{"compound": "MAX-phase Ti2GaN", "observed": "bulk modulus = 189 GPa (hexagonal, fit to compression data up to about 50 GPa)", "method": "rev-vdW-DF2", "K0 [GPa]": 164}
{"compound": "orthorhombic Ag2WO4", "space_group": "No. 34", "observed": "Ag2WO4 (Fd-3m): highest zone-centre phonon = 912 cm⁻¹ (powder, micro-Raman)", "method": "BLYP", "remark": "without LO-TO splitting", "highest-frequency Γ mode without LO–TO splitting [1/cm]": 845}